With AM05, we obtain for rhombohedral Sc4Ag2NiAl [R-3m] (remark: doubtful: it includes the strain energy of another functional's geometry) a heat of formation of -0.35 eV/atom.

With rev-vdW-DF2, we obtain for trigonal NaGaSSe [P3m1] a heat of formation of -0.20 eV/atom.

With HSE, we obtain for Pb3ZnS4 [R-3m] a heat of formation of -0.53 eV/atom.

Calculations on trigonal In2AlN3 [P-3m1] with PET-OMAD-S (machine-learned potential) yield a heat of formation of -0.24 eV/atom.

With r2SCAN+SOC, we obtain for tetragonal Zr3TiPt4Pd8 [I4/mmm] (remark: doubtful: it includes the strain energy of another functional's geometry) a heat of formation of -0.89 eV/atom.

With PET-MAD-S 1.6 (machine-learned potential), we obtain for triclinic AgAlClBr3 [P1] a heat of formation of -1.23 eV/atom.

With vdW-DF3-opt2, we obtain for GeSi4C2 [R3m] (remark: doubtful: it includes the strain energy of another functional's geometry) a heat of formation of 0.32 eV/atom.

With SCAN, we obtain for orthorhombic BeCd3TeS3 [Amm2] a heat of formation of -0.73 eV/atom.

Calculations on Hf3Rh2AuAl3 [P-62m] with LDA (remark: doubtful: it includes the strain energy of another functional's geometry) yield a heat of formation of -0.78 eV/atom.

Calculations on trigonal Co7Al2 [P-3m1] (spins ferromagnetic) with LDA (remark: doubtful: it includes the strain energy of another functional's geometry) yield a heat of formation of -0.17 eV/atom.

With HSE, we obtain for rhombohedral ScInGaAlS6 [R3] a heat of formation of -1.05 eV/atom.

Calculations on rhombohedral Ti2Mo5 [R-3m] with RPA@r2SCAN yield a heat of formation of -0.11 eV/atom.

Calculations on rhombohedral In13C2 [R-3m] with HSE yield a heat of formation of 0.39 eV/atom.

Calculations on Li4CoSn2S7 [C2] with MACE-MPA-0 (machine-learned potential) yield a heat of formation of -0.80 eV/atom.

Calculations on hexagonal ScZrSnN [P-6m2] with MACE-MPA-0 (machine-learned potential) yield a heat of formation of -1.24 eV/atom.

Calculations on orthorhombic MgSc3Se [Cmcm] with TM (remark: doubtful: it includes the strain energy of another functional's geometry) yield a heat of formation of -0.59 eV/atom.

Calculations on orthorhombic La2RhPdB2N2 [C222] with r2SCAN+D3(BJ)-ATM yield a heat of formation of -1.22 eV/atom.

With r²SCAN, we obtain for trigonal Mg3Hg3Se2Te4 [P3m1] a heat of formation of -0.71 eV/atom.

Calculations on Nb2SeS [Cm] with GGA-PBEsol yield a heat of formation of -0.86 eV/atom.

With MACE-MPA-0 (machine-learned potential), we obtain for LaCdPO [R-3m] a heat of formation of -1.88 eV/atom.

With optPBE-vdW, we obtain for orthorhombic Mn2Fe5Pd [Imm2] (remark: not the ground state; doubtful: it includes the strain energy of another functional's geometry) a heat of formation of 0.12 eV/atom.

With r²SCAN, we obtain for SrAg2Te2 [C2/c] a heat of formation of -0.81 eV/atom.

Calculations on monoclinic RhGeS [P21/c] with r²SCAN yield a heat of formation of -0.58 eV/atom.

Calculations on tetragonal Pb2ZnOsO6 [I4/m] with LDA (remark: doubtful: it includes the strain energy of another functional's geometry) yield a heat of formation of -1.41 eV/atom.

Calculations on tetragonal ZrIr2Si2 [I4/mmm] with MS1 yield a heat of formation of -0.88 eV/atom.

With MACE-MPA-0 (machine-learned potential), we obtain for monoclinic Ga2AlAs3 [Cm] a heat of formation of -0.40 eV/atom.

Calculations on cubic TaPd7 [Fm-3m] with HSE (remark: doubtful: it includes the strain energy of another functional's geometry) yield a heat of formation of -0.35 eV/atom.

Calculations on tetragonal Pu2Pt2In [P4/mbm] with GGA-PBEsol (remark: not the ground state) yield a heat of formation of -0.81 eV/atom.

Calculations on tetragonal ordered GeSe0.5Te0.5 [P4/mmm] with WC (remark: doubtful: it includes the strain energy of another functional's geometry) yield a heat of formation of -0.14 eV/atom.

With PET-OMAD-S (machine-learned potential), we obtain for tetragonal ordered PtIn0.2Al0.8 [P4/mmm] a heat of formation of -0.84 eV/atom.

When CuWO4 (P-1) is measured, the formation enthalpy is -1105 kJ/mol, or -1.9088 eV/atom (298 K). Calculations on monoclinic wolframite-type copper tungstate with LDA (remark: not the ground state; doubtful) yield a heat of formation of -1.91 eV/atom.

As measured, IrGe (Pnma) has a formation enthalpy of -0.343 eV per atom (by direct synthesis calorimetry). Calculations on cubic IrGe [F-43m] with HSE yield a heat of formation of 0.16 eV/atom.